Formula; Symmetry; Case; expt.; Functional; Remark; Result
Pb5(PO4)3Cl; P63/m; -; -; HSE; -; ε_inf 3.85
CdI2-type SnSe2; -; -; formation enthalpy -0.4308 eV/atom (298 K); r2SCAN+rVV10, corrected for spin-orbit coupling; -; heat of formation -0.44 eV per atom
rock salt LiCl; Fm-3m; -; electronic permittivity 2.78; r²SCAN; -; ε_inf 2.83
layered LiVO2; R-3m; -; -; LDA; -; volume per atom 7.9 Å³ per atom
EuCdGeSe4; Ama2; -; a = 10.752, b = 10.627, c = 6.674 Å (293 K, X-ray diffraction, on the paper's own axes); PBE0; -; "a 10.886 Å; b-axis lattice constant 10.771 Å; c-axis length 6.705 Å"
K2Mg(CO3)2; R-3m; -; -; r2SCAN+D3; -; volume per atom 11.8 Å³ per atom
Ag7PbP3S12; P21/c; single point on the r2SCAN geometry; Ag7PbP3S12 (monoclinic): band gap 2.09 eV; HSE; -; calculated electronic band gap 2.67 eV
MgBr2; P-3m1; -; formation enthalpy -524.3 kJ/mol, or -1.811 eV/atom (hexagonal, 298 K); vdW-DF3-opt2; -; heat of formation -1.54 eV per atom
NdB6; Pm-3m; -; formation enthalpy -327 kJ/mol (at 298 K); revPBE+D3; -; heat of formation -0.49 eV per atom
K2Sn2S5; C2/c; -; -; vdW-DF3-opt2; -; volume per atom 26.1 Å³ per atom
wurtzite CdS; P63mc; -; band gap 2.42 eV (bulk); r2SCAN0; -; calculated minimum direct band gap 3.14 eV
antifluorite Na2Te; -; geometry from r2SCAN plus rVV10 nonlocal correlation; -; TASK; -; calculated electronic band gap 4.62 eV
rock salt BaSe; -; -; zone-centre TO phonon 100 cm⁻¹; LDA; -; TO(Γ) frequency 111 cm⁻¹
cubic spinel ZnGa2O4; -; -; -; r2SCAN+rVV10; -; "elastic stiffness coefficient c33 276 GPa; elastic stiffness coefficient c44 119 GPa; elastic stiffness coefficient c66 119 GPa"
Zr5Sn3; P63/mcm; -; formation enthalpy -569.6 kJ/mol, or -0.7379 eV/atom (direct synthesis calorimetry); r2SCAN+rVV10, corrected for spin-orbit coupling; -; heat of formation -0.67 eV per atom
CsCl-type TmCd; Pm-3m; -; -; MS2; -; heat of formation -0.32 eV per atom
scheelite-type BaWO4; -; -; -; GGA-PBE; the highest polar mode's; TO(Γ) frequency 784 cm⁻¹
cubic perovskite KCoF3; -; -; -; vdW-DF3-opt2; -; heat of formation -2.32 eV per atom
AlB2-type ZrB2; -; -; formation enthalpy -78 kcal/mol, or -1.13 eV/atom (single crystal, 298.15 K); optB86b-vdW; -; heat of formation -1.06 eV per atom
ErBiW2O9; Pnma; on the r2SCAN structure; -; LC-ωPBE; 4f levels left out; calculated electronic band gap 9.40 eV
CsCuS6; P-1; -; -; rVV10; -; "a 7.136 Å; b-axis lattice constant 10.699 Å; c-axis length 11.245 Å; lattice angle α 74.63 degrees; β angle 87.01 degrees; unit cell angle ∠(a, b) 78.37 degrees"
gamma-Si3N4; Fd-3m; single point on the r2SCAN geometry; band gap 4.8 eV (cubic spinel, powder, soft X-ray absorption and emission spectroscopy); B3LYP; -; calculated electronic band gap 5.32 eV
HfAu; P4/nmm; -; -; OFR2; -; heat of formation -0.57 eV per atom
CaMn2O4; Pbcm; -; -; r2SCAN+D4; -; calculated minimum direct band gap 1.94 eV
Y5Si3; P63/mcm; -; -; vdW-DF3-opt2; -; heat of formation -0.76 eV per atom
PtPb; P63/mmc; on the r2SCAN structure; -; RPA; -; atomization energy per atom 4.56 eV per atom
corundum-type V2O3; -; -; volume 9.86 Å³/atom (diffraction); GGA-PBE; -; volume per atom 9.9 Å³ per atom
Na2ZnGe2S6; Cc; single point on the r2SCAN geometry; band gap 3.25 eV; G0W0 from r2SCAN, plus r2SCAN's shift by spin-orbit coupling; -; calculated electronic band gap 4.18 eV
PbVO2(SeO3)F; Pbca; -; -; LDA; -; heat of formation -1.96 eV per atom
CeN; Fm-3m; -; -; OFR2; -; m_spin(Ce) 0.46 μ_B
ZnCo2O4; Fd-3m; -; -; HSEsol; the highest of several; ω_LO(q → 0) 766 cm⁻¹
NaBa4Sb3O12; Im-3m; -; static permittivity 14.8 (cubic, at 1 MHz); PBE0; -; ε(0) 26.4